We ran r²SCAN+D3(BJ) on HfZrW2C2N2 (C2/m) (on the lattice of HfZrTi2C2N2) and found that its mean density of states in a window of roughly ±0.4 eV centred on EF is 0.399 states/eV per atom.
We ran LDA+SOC on NpSb2 (P4/nmm) (remark: not the ground state) and found that its mean density of states in a window of roughly ±0.2 eV centred on EF is 1.725 states/eV per atom, its max. atomic spin moment ms is 2.684 μ_B and its maximum absolute site-resolved orbital moment m_orb is 3.361 μ_B. When NpSb2 (LaSb2 type, Cmce) is measured, the ordered moment is 1.9 μB (for Np).
We ran HSE06 on LiNb13O33 (C2/m) and found that its calculated energy gap is 3.3 eV.
We ran PET-MAD-S 1.6+D3(BJ) (machine-learned potential) on TiSe5 (Cmcm) and found that its E_f is -0.7 eV atom⁻¹.
When LiCuHgSiS4 (I-4) is calculated with PET-OMat-S+D3(BJ) (machine-learned potential), the stiffness matrix element C44 is 31.61 GPa, the Poisson's ratio (Voigt–Reuss–Hill average) is 0.331, the longitudinal wave velocity of the polycrystalline aggregate is 4.519 km s⁻¹, the polycrystalline transverse sound velocity is 2.269 km s⁻¹ and the Debye temperature from elastic constants is 282.3 K.
When Ti3VWN5 (R3m) is calculated with MACE-MPA-0 (machine-learned potential), the shear modulus (VRH average) is 102.5 GPa, the E_Hill is 271.5 GPa, the stiffness matrix element C11 is 399.0 GPa, the stiffness matrix element C12 is 170.8 GPa, the stiffness matrix element C13 is 216.0 GPa and the stiffness matrix element C33 is 314.2 GPa.
When Sn4S5Se2Te (P3m1) (-1.5% uniaxial strain along [11-20]) is calculated with rev-vdW-DF2, the atomic volume is 25 A^3/atom.
When L12 Fe3Ga (Pm-3m) is calculated with revTPSS, the magnetization M is 1.8 μB per atom.
When PbGeSeO6 (P312) is calculated with PBEsol, the harmonic mean of the directional hole effective masses is 0.598 mₑ, the shear modulus (VRH average) is 55.16 GPa, the E_Hill is 143.4 GPa, the stiffness matrix element C11 is 255.5 GPa and the stiffness matrix element C12 is 111.1 GPa.
We ran SevenNet-l3i5 (machine-learned potential) on YAu2SnAl (P4/nmm) and found that its stiffness matrix element C11 is 95.34 GPa, its stiffness matrix element C12 is 95.49 GPa, its stiffness matrix element C13 is 86.94 GPa, its stiffness matrix element C33 is 127.7 GPa and its stiffness matrix element C44 is 16.60 GPa.
We ran PBEsol on MgCd5Se2Te4 (P3m1) and found that its harmonic mean of the directional hole effective masses is 0.206 mₑ.
When Nb2PtAg3 (Pmm2) is calculated with vdW-DF-cx, the mean density of states in a window of roughly ±0.2 eV centred on EF is 0.483 states/eV per atom.
We ran r²SCAN on In5P2As2Sb (C2) and found that its average In-site bond length (4 nearest neighbors) is 2.650 Å.
When CuAs2O6 (P-1) (-0.8% uniaxial strain along [010]) is calculated with HSE06+D3, the atomic volume is 14 A^3/atom.
When GeAsSe (Pnna) (+0.75% biaxial strain in the (001) plane) is calculated with r²SCAN+D3(BJ) (remark: doubtful), the harmonic mean of the directional hole effective masses is 0.710 mₑ.
We ran LDA on LiZrIrSn (F-43m) and found that its atomic volume is 16 A^3/atom.
We ran PET-OMat-S (machine-learned potential) on lithium orthoniobate (I-42m) (on the lattice of Li3VO4) and found that its shear modulus (VRH average) is 32.58 GPa, its E_Hill is 86.40 GPa, its stiffness matrix element C11 is 108.9 GPa, its stiffness matrix element C12 is 69.89 GPa, its stiffness matrix element C13 is 71.03 GPa and its stiffness matrix element C33 is 102.4 GPa.
When Y4Au4SiGe3 (Cm) is calculated with HSE06, the mean density of states in a window of roughly ±0.4 eV centred on EF is 0.307 states/eV per atom.
When tetragonal calcium titanate (I4/mcm) (-0.75% uniaxial strain along [110]) is calculated with MACE-MPA-0 (machine-learned potential), the atomic volume is 11 A^3/atom. Measurements on unstrained CaTiO3 (I4/mcm) find a volume of 11.76 Å³/atom (298 K, diffraction).
We ran HSE12s on Zr2Sn3S4Se6 (P3m1) and found that its calculated energy gap is 1.0 eV.
When NbS (Fm-3m) is calculated with r²SCAN, the mean density of states in a window of roughly ±0.2 eV centred on EF is 0.903 states/eV per atom, the average band velocity magnitude at EF is 7.227 10⁵ m/s and the ΔE relative to the NiAs-type structure is 469.1 meV/atom.
We ran r²SCAN on defect chalcopyrite mercury gallium selenide (+1% uniaxial strain along [001]) and found that its harmonic mean of the directional hole effective masses is 0.294 mₑ, its strain-induced change in total energy is 0.241 meV/atom and its stress along the uniaxial loading direction (positive for tension) is 0.296 GPa.
We ran MGGAC on Al2GaSe3 (C2/m) and found that its calculated energy gap is 2.6 eV.
We ran HSE06 on InB3PBi3 (Pmm2) and found that its calculated energy gap is 0.0 eV.